RbAu (Pm-3m) by GW (G₀W₀@PBE) -> calculated band gap 1.59 eV
InGaAl2O6 (R3) by HSE06@PBE -> calculated band gap 4.83 eV
AlB3N3P (Cm, no. 8) by HSE06@PBE -> calculated band gap 1.40 eV
Mg2Cd2HgTe2Se3 (P1, no. 1) by PBEsol -> calculated band gap 0.85 eV
sodium cadmium tin selenide (Na2CdSnSe4) (C2/m, no. 12), (010) surface plane, 8.0-Å-thick slab by PBE0@PBE -> calculated band gap 3.07 eV
Bi2Sb2Te5Se, sheet by HSE06 -> calculated band gap 1.13 eV
Zn2SSe (Cm) by PBEsol0 -> calculated band gap 2.80 eV
Ga5As4Sb (Cm, no. 8), (010) surface plane, 8.1-Å-thick slab by HSE06@PBE -> calculated band gap 1.50 eV
Si3Ge5 (P-43m, no. 215) by HSE06 -> calculated band gap 0.91 eV
Na2ClBr (R-3m), (11-20) surface, 11.9 Å film by r²SCAN -> calculated band gap 4.71 eV
yttrium scandium aluminum nitride (YSc4Al2N7) (Cm, no. 8) by mBJ -> calculated band gap 1.40 eV
chalcopyrite AgInSe2 (I-42d), (110) surface, 8.6 Å film by PBE -> calculated band gap 1.15 eV [lab value: bulk AgInSe2 (I-42d): band gap 1.2 eV (powder, optical band gap)]
SiGe5N8 (Pm, no. 6) by HSE06 -> calculated band gap 4.04 eV
W2MoGeSi5 (Cm, no. 8) by r²SCAN+SOC -> calculated band gap 0.00 eV
Al2CS (R3m, no. 160), (11-20) surface plane, 6.9-Å-thick slab by PW91 -> calculated band gap 1.13 eV
IrV, (110) film, about 8 Å thick, with Al for the outermost Ir by PBEsol -> calculated band gap 0.00 eV
SnGeN2 (Ima2) by r²SCAN -> calculated band gap 0.80 eV
AlN (Fm-3m) by HSE06@PBE -> calculated band gap 5.95 eV [lab value: AlN (P63mc): band gap 6.1 eV (direct)]
yttrium gallium oxide (YGaO3) (R-3c, no. 167) by LDA -> calculated band gap 4.21 eV
Mg4S3Te (P3m1), (11-20) surface, 4.2 Å film by rSCAN -> calculated band gap 3.05 eV
Ga2TeSe (P3m1, no. 156), sheet, number of layers: 2 by PBE+D3 -> calculated band gap 1.01 eV [lab value: GaTe0.5Se0.5 (alloy, monoclinic, C2/m): band gap 1.8 eV (nanostructure, photoluminescence)]
Pt2Mo-type VNi2, (010) surface plane, 5.3-Å-thick slab by PBE -> calculated band gap 0.00 eV
rubidium scandium oxide (RbScO2) (R-3m, no. 166) by LDA -> calculated band gap 3.21 eV
HfSiC2 (P3m1, no. 156), (11-20) surface plane, 8.4-Å-thick slab by WC -> calculated band gap 1.22 eV